Simulation summary

Formula & Space group & System & Functional & Volume [Å³ per atom] & experiment \\
\hline
In3GaPSb2As & Pmm2, #25 & -3% uniaxial strain along [001] & PET-OMat-S (machine-learned potential) & 30.3 & - \\
Sr2MgMoO6 & I4/m, #87 & - & r2SCAN+D3(BJ) & 12.2 & Sr2MgMoO6 (P-1): volume 12.29 Å³/atom (diffraction) \\
AuAsO2 & R-3m, #166 & - & LDA & 13.8 & - \\
MgZnF4 & I4_1/amd, #141 & - & SevenNet-0 (machine-learned potential) & 10.6 & - \\
MnFe2Ni3 & P2/m, #10 & +3% biaxial strain in the (001) plane & MACE-MPA-0 (machine-learned potential) & 12.1 & - \\
ScAl2B5As8 & Cm, #8 & - & r²SCAN & 17.2 & - \\
BaCuSnO4 & I4mm, #107 & at 8 GPa & PET-OMAD-S (machine-learned potential) & 12.7 & - \\
SiC & Imm2, #44 & - & PBEsol & 10.6 & SiC (R3m): volume 10.35 Å³/atom (diffraction) \\
In6P5As & Pmm2, #25 & - & PET-OMat-S (machine-learned potential) & 27.0 & - \\
Pb2HfZrO6 & P4/mmm & at 2 GPa & PBEsol & 13.9 & - \\
cubic PbHfO3 & Pm-3m & - & SevenNet-l3i5 (machine-learned potential) & 14.4 & PbHfO3 (Pbam): volume 13.97 Å³/atom (diffraction) \\
BaSrHf2O6 & P4/mmm, #123 & +1% uniaxial strain along [001] & CHGNet 0.3.0+D3(BJ) (machine-learned potential) & 14.4 & - \\
Sr2SbTaO6 & P4/mmm, #123 & at 8 GPa & PBEsol & 13.6 & - \\
AuI & P4_2/ncm, #138 & - & PBE+D3(BJ) & 31.4 & volume 32.48 Å³/atom (diffraction) \\
TiSiO4 & Pnc2, #30 & -2% biaxial strain in the (001) plane & PBE & 8.9 & - \\
Mn3GeO4 & Cm & - & rev-vdW-DF2 & 11.6 & - \\
TiPdNi2Si4 & Pm & - & LDA & 13.1 & - \\
Ni6GaAl & P4/mmm, #123 & +1.5% biaxial strain in the (001) plane & PBEsol & 11.1 & - \\
SnGe9 & Imm2, #44 & at 2 GPa & PET-OMAD-S (machine-learned potential) & 23.1 & - \\
Ta3NbC4 & P2/m & - & PBE & 11.2 & - \\
Mn6InZnN2 & P4/mmm, #123 & - & SevenNet-0 (machine-learned potential) & 11.6 & - \\
Na2La2Sb2O & Imm2 & - & MACE-MPA-0 (machine-learned potential) & 27.5 & - \\
LaNiGe2O7 & Cmme & - & PBE+U & 12.6 & - \\
ScTaO4 & Pc & - & r²SCAN & 10.9 & - \\